Simulation summary

## WTa$_{2}$S$_{4}$Se$_{2}$ (P$\bar{6}$m2)
r²SCAN+D3(BJ) results
volume: 20 Å³/atom

## Cs$_{4}$CrSe$_{4}$ (I$\bar{4}$2m), in the Cs$_{4}$CrTe$_{4}$ lattice
DFT (PBEsol) results
mean distance to the nearest neighbour: 2.910 Å
mean distance from the Se site to its first shell of neighbours: 2.333 Å

## Ga$_{3}$Al$_{2}$As$_{4}$Sb (Cm)
HSE06 hybrid DFT results
calculated band gap: 1.5 eV

## double perovskite Ba2MnWO6 (Fm-3m)
LDA+U results
remark: not the ground state
largest spin moment on one atom: 4.489 μB
experimental value: ordered moment 4.5 μB (for Mn, give or take 0.1, at 2 K, by neutron diffraction, on a powder)

## Ni$_{4}$RhAl$_{5}$ (P4/mmm)
PET-OMat-S (machine-learned potential) results
energy of formation: -0.7 eV/atom

## PbHg$_{2}$ZnSe$_{4}$ (R3m)
r2SCAN meta-GGA results
volume: 30 Å³/atom

## PbGeSi$_{3}$ (C2/m)
r2SCAN meta-GGA results
remark: doubtful: the gap is so narrow that the bands may be crossed or inverted
calculated smallest direct gap: 0.415 eV

## MgLu$_{2}$S$_{3}$ (P$\bar{3}$m1)
PET-OMat-S (machine-learned potential) results
energy of formation: -1.7 eV/atom

## ScHf$_{2}$As (Cmcm)
DFT (PBEsol) results
volume: 20 Å³/atom

## NaSrHfNbO6 (F-43m), +1% biaxial strain in the (001) plane
DFT (PBEsol) results
volume: 13 Å³/atom

## MoCoSi (P4/nmm)
DFT (PBEsol) results
lowest optical phonon at the zone centre (negative if imaginary): 153.9 cm⁻¹

## Zr$_{2}$BC (Cmcm)
DFT (PBEsol) results
remark: without LO-TO splitting
top optical phonon: 664 cm-1